Simulation summary

We ran r²SCAN+D3(BJ)-ATM on a neutral Al vacancy (next to 8 Al and 4 Ti) in TiAgAl2 (space group P4mm) (32-atom cell, from the pure elements) and found that its formation energy E_f is 1.8 eV.
When the Ga(Zn) defect in tetragonal MgZnO2 (space group I-42d, No. 122) (+0.75% (001) epitaxial strain, dopant fraction 1/8) is calculated with HSE06, the calculated widest band gap in the vicinity of the Fermi level is 3.332 eV and the calculated ε(lowest unoccupied) − ε(highest occupied) is 0.000 eV. As measured, Mg0.5Zn0.5O (alloy) has a band gap of 4.5 eV (film, metastable solid solution).
When tetragonal Pd2CuAl3 (space group P4/mmm, No. 123) is calculated with HSE06, the calculated E_gap is 0.0 eV.
We ran HISS on a (101) slab of tetragonal AuIn8 (space group I4/mmm, No. 139) (8.2 Å thick film) and found that its calculated E_gap is 0.0 eV.
We ran HSE06+D3(BJ) on P substituting for S (1-fold site) in Bi2OS2 (space group P4/nmm) (25% P) (remark: doubtful: the run may have ended in a false, metastable or unconverged electronic or spin state) and found that its calculated widest band gap in the vicinity of the Fermi level is 0.740 eV, its cell spin magnetic moment is 0.111 μB and its maximum atom-resolved spin moment is 0.049 μB. Measurements on Bi2OS2 (P4/nmm) find an optical gap of 0.99 eV (from a Tauc plot that assumes a direct transition, at an unstated temperature, by diffuse reflectance, on a powder).
We ran vdW-DF2 on the Ag(In) defect in orthorhombic YCo2In (space group Pmma, No. 51) (1-in-8 replacement) (remark: doubtful: it includes the strain energy of another functional's geometry) and found that its substitution energy E_sub is -0.1 eV.
We ran PBEsol on the (10-10) surface of ZrAu2Al (space group P63/mmc) (3.8 Å film) and found that its DOS near EF (about ±0.2 eV) is 1.202 states/eV per atom.
When the Si(Sb) defect in rhombohedral BaRh2Sb (space group R-3m, No. 166) (1-in-8 replacement) is calculated with HSE06, the DOS near EF (about ±0.4 eV) is 0.276 states/eV per atom.
When trigonal TiMnCrO6 (space group P312, No. 149) is calculated with r2SCAN (remark: not the ground state), the ΔHf is -2.4 eV/atom.
When Ti13Mo13Si2C24 (space group P1) (middle pair) is calculated with PET-MAD-S 1.6 (machine-learned potential), the binding energy Eb of the defect pair (negative for attraction) is -0.409 eV.
We ran TM on Si substituting for C in Sc2C (space group P-3m1) (1 in 9) (remark: doubtful: it includes the strain energy of another functional's geometry) and found that its substitution energy E_sub is 1.6 eV.
We ran PBEsol on the Al(Ge) defect in tetragonal Y6ZnGeN8 (space group P-42m, No. 111) (1-in-4 replacement) and found that its substitution energy E_sub is -1.0 eV.
We ran PET-OMAD-S (machine-learned potential) on the Pd(Pt) defect in tetragonal Ca2PtNiN (space group P4/mmm, No. 123) (1-in-6 replacement) and found that its substitution energy E_sub is 0.3 eV.
We ran r²SCAN+SOC on Ta4Ga2C (space group Pbam) and found that its DOS near EF (about ±0.4 eV) is 0.450 states/eV per atom.
When the (001) surface of MnGaGe (space group I4/mmm) (23.0 Å film) is calculated with PBEsol+DMFT, the largest screened d-shell local moment in the paramagnetic phase is 2.166 μB and the maximum equal-time d-shell moment is 2.738 μB.
When the neutral Va(Fe) defect (4-fold site) in tetragonal TaV2Fe3 (space group P4/mmm, No. 123) (calculated in a cell of 24 atoms) is calculated with PBEsol (remark: doubtful), the DOS near EF (about ±0.4 eV) is 1.012 states/eV per atom.